DFT results

[PET-OMat-S (machine-learned potential)] Pb4SSeTe2 [C2, no. 5]: cell volume per atom = 32.5 Å^3/atom
[LDA] rock-salt titanium mononitride: cell volume per atom = 9.1 Å^3/atom [expt.: volume 9.51 Å³/atom (diffraction)]
[r2SCAN] Si11Sn [C222, no. 21], pressure: 6 GPa: cell volume per atom = 15.5 Å^3/atom
[r2SCAN+D3(BJ)-ATM] C5Ti8 [R-3m, no. 166], (11-20) plane strained biaxially by +1%: cell volume per atom = 12.4 Å^3/atom
[r2SCAN] Al2Cu9Ru [P-3m1, no. 164], pressure: 7.5 GPa: cell volume per atom = 11.6 Å^3/atom
[r2SCAN] AlGaO6Sc2 [Cm, no. 8]: cell volume per atom = 11.0 Å^3/atom
[SevenNet-0 (machine-learned potential)] Al7As6P [R3m, no. 160]: cell volume per atom = 23.1 Å^3/atom
[MACE-MPA-0 (machine-learned potential)] Sn2CSi5 [Cm]: cell volume per atom = 20.2 Å^3/atom
[PBEsol] KVO2S [P4mm]: cell volume per atom = 16.7 Å^3/atom
[PBE] ZrN (zirconium mononitride) [P63/mmc, no. 194], initial structure: P63/mmc: cell volume per atom = 12.3 Å^3/atom [expt.: ZrN (Fm-3m): volume 11.99 Å³/atom (diffraction)]
[MACE-MPA-0 (machine-learned potential)] Co3FeZr2 [R-3m, no. 166]: cell volume per atom = 14.1 Å^3/atom
[PET-OMat-S (machine-learned potential)] MoC (molybdenum monocarbide) [P3m1, no. 156]: cell volume per atom = 11.9 Å^3/atom
[PBE] SnGeSi [P3m1]: cell volume per atom = 26.7 Å^3/atom
[PBEsol] AuMn [C2/m, no. 12], (100) plane strained biaxially by -1.5%: cell volume per atom = 15.3 Å^3/atom
[PBEsol] AgAlCu [P3m1, no. 156]: cell volume per atom = 14.5 Å^3/atom
[PBE] HfZrN2F2 [P-4m2], +2% uniaxial strain along [110]: cell volume per atom = 11.7 Å^3/atom